Simulation summary

crystal  space group  case  functional  calculated energy gap [eV]  experimental value
CdZnSSe  P3m1  at 4 GPa  HSE06@PBE  1.6  Cd0.5Zn0.5S0.5Se0.5 (wurtzite, P63mc): band gap 2.43 eV (film, 300 K, optical transmission)
CdSnO₂  #99  using the MgSnO₂ cell parameters  r²SCAN+D3(BJ)  0.6  -
La₂AuSn₃Si₃  #38  at 1 GPa  PBEsol  0.0  -
rock salt BaSe  #225  +2.4% biaxial strain parallel to (001)  GW (G0W0 from PBE)  3.2  unstrained BaSe (Fm-3m): band gap 3.7 eV
CsYCdSe3  Cmcm  +1% biaxial strain in the (010) plane  rSCAN  2.6  CsYCdSe3 (Cmcm): optical gap 2.54 eV (for light along the 11.1 Å axis, at an unstated temperature, by optical absorption, on a single crystal)
TiMoTe₄  #187  using the WMoTe₄ cell parameters  rev-vdW-DF2  0.0  -
Cd₃SiGe₂N₆  #12  -  PBEsol  0.7  -
C15 CaPd₂  #227  at 1.5 GPa  AM05  0.0  -
RbO  #225  -  LDA  0.0  -
ordered Hf₀.₅Ti₀.₅B  #11  +1% biaxial (001) strain at constant perpendicular cell length  PBEsol  0.0  -
AuSbS₂  #156  -  MS2  0.3  -
Zn3SSe2  P3m1  +1% uniaxial strain along [1-100], other dimensions held  HSE06@PBE  2.4  -